| Crystal | Symmetry | System | measured | Method | Mean atomic volume [Å³/atom] |
|---|---|---|---|---|---|
| rock salt ScS | - | - | volume 17.23 Å³/atom (diffraction) | DFT-PBEsol | 17.0 |
| L21 NbRu2Al | - | - | volume 14.43 Å³/atom (diffraction) | PET-OMAD-S (machine-learned potential) | 14.3 |
| rock salt TiN | #225 | -1.2% uniaxial strain along [110] | unstrained TiN (Fm-3m): volume 9.51 Å³/atom (diffraction) | DFT-PBEsol | 9.2 |
| alpha-Sn | - | at 4 GPa | Sn (Fd-3m) at ambient pressure: volume 34.19 Å³/atom (diffraction) | DFT (LDA) | 31.8 |
| antifluorite Li2Te | - | - | volume 22.93 Å³/atom (diffraction) | WC | 23.0 |
| hexagonal Be | #194 | - | volume 8.11 Å³/atom (diffraction) | DFT (r2SCAN) | 7.9 |
| trigonal MgZnSe2 | #156 | - | - | PET-MAD-S 1.6+D3(BJ) (machine-learned potential) | 24.1 |
| trigonal GaAlSb2 | #156 | - | - | DFT-PBEsol | 29.0 |
| AuCu3-type YSn3 | Pm-3m | - | - | DFT-PBEsol | 25.1 |
| SrCa3F8 | Pm-3m | - | - | DFT-PBEsol | 14.0 |
| rock salt LaAs | #225 | - | volume 28.72 Å³/atom (diffraction) | PET-MAD-S 1.6 (machine-learned potential) | 29.1 |
| cubic TiCl2 | #225 | - | - | CHGNet 0.3.0 (machine-learned potential) | 19.8 |
| rhombohedral ZnGeN2 | #166 | - | ZnGeN2 (Pna21): volume 11.40 Å³/atom (diffraction) | PET-MAD-S 1.6 (machine-learned potential) | 9.5 |
| fcc Ir | #225 | at 5 GPa | Ir (Fm-3m) at ambient pressure: volume 14.15 Å³/atom (diffraction) | DFT (r2SCAN) | 14.0 |
| layered LiRhO2 | #166 | - | - | PET-OMAD-S (machine-learned potential) | 9.3 |
| cubic ScNi | #221 | - | volume 15.94 Å³/atom (diffraction) | DFT-PBEsol | 15.2 |
| cubic MgS | #216 | - | MgS (Fm-3m): volume 17.61 Å³/atom (diffraction) | PET-OMat-S (machine-learned potential) | 23.1 |
| Pt | Fm-3m | at 6 GPa | Pt (Fm-3m) at ambient pressure: volume 15.08 Å³/atom (diffraction) | DFT-PBEsol | 14.7 |
| L12 PdCu3 | #221 | -0.8% biaxial strain in the (001) plane | unstrained PdCu3 (Pm-3m): volume 12.56 Å³/atom (diffraction) | MEAM (force field) | 12.0 |
| trigonal Ge2O | #164 | - | - | DFT (LDA) | 13.8 |
| rhombohedral AlBAs2 | #160 | at 10 GPa | - | DFT-PBEsol | 16.5 |
| wurtzite InN | #186 | +3.6% uniaxial strain along [11-20] | unstrained InN (P63mc): volume 15.39 Å³/atom (diffraction) | PET-MAD-S 1.6 (machine-learned potential) | 15.7 |
| sphalerite ZnSe | - | +2% uniaxial strain along [001] | unstrained ZnSe (F-43m): volume 22.76 Å³/atom (diffraction) | PET-OMat-S (machine-learned potential) | 23.8 |
| zinc blende HgSe | #216 | - | volume 28.15 Å³/atom (diffraction) | DFT-PBEsol | 28.9 |